Calculated properties

elpasolite K2NaCuF6 / DFT (PBEsol) / atomic volume 13.9 Å³/atom
monoclinic Br2ICl [C2/m] / DFT-LDA / bulk elastic modulus 17 GPa
monoclinic In2O3 [C2/m] / r2SCAN+D4 / atomic volume 12.2 Å³/atom; vs experiment: In2O3 (R-3c): volume 12.61 Å³/atom (diffraction)
InAl2BAs4 [P3m1] / HISS / calculated Eg 0.33 eV